Simulation summary

When NpO5Rb2 (P4/mmm, No. 123) is calculated with r2SCAN, the density of states at the Fermi energy including spin-orbit interaction is 0.63 per eV per atom.
We ran r2SCAN + SOC on lithium strontium phosphate (LiSrPO4) (P61, No. 169) and found that its spin splitting ΔE_VB is 0.00 meV and its spin splitting Δ_CB is 0.00 meV.
When barium yttrium tantalate (Ba2YTaO6) (I4/m, No. 87) is calculated with HSE06, the calculated smallest direct gap is 5.08 eV, the calculated band gap including spin-orbit coupling is 5.02 eV and the calculated minimum direct band gap with spin-orbit coupling is 5.02 eV. Measurements on Ba2YTaO6 (Fm-3m) find a band gap of 4.6 eV (powder, diffuse reflectance).
When Al2Au2Zr (P4/nmm, No. 129) is calculated with r2SCAN, the L* (CIELAB colour) is 75, the a* value is -1, the CIELAB b* is 1 and the CIELAB chroma C* is 1.
When NASICON-type AgHf2O12P3 is calculated with r2SCAN, the bulk modulus is 125 GPa.
When B2CaO6Pt (R-3, No. 148) is calculated with r2SCAN + SOC, the spin splitting ΔE_VB is 0.00 meV, the valence-band linear Rashba/Dresselhaus spin-splitting coefficient is 0.00 eV Å, the spin splitting Δ_CB is 0.00 meV and the conduction-band spin-splitting constant α is 0.00 eV Å.
When AuFeO (Cm, No. 8) is calculated with r2SCAN, the bulk modulus is 58 GPa.
When LaPt2Sn2 (P21/m, No. 11) is calculated with r2SCAN, the hyperbolic bandwidth is 0.00 eV and the average interband contribution to Im(ε) in the 800–2500 nm range is 35.
We ran r2SCAN on Co4MgSi6 (I-42m, No. 121) and found that its resistivity–mean free path product along the worst axis is 78.7 ×10⁻¹⁶ Ω m².
We ran r2SCAN on Ba2Cu2O11Tb2Ti2 (P4/mmm, No. 123) and found that its mean local plus induced spin moment per Cu atom is 0.62 Bohr magnetons.
When As3GaIn2 (I-4m2, No. 119) is calculated with r2SCAN+rVV10, the n(As 4s) per atom summed over filled states is 1.5, the occupied As 4s band center relative to the valence band maximum is -10.80 eV, the n(As 4p) per atom summed over filled states is 3.7 and the occupied As 4p band center relative to the valence band maximum is -2.77 eV.
We ran r2SCAN on CuGa4RhSc2 (Amm2, No. 38) and found that its bulk modulus is 118 GPa.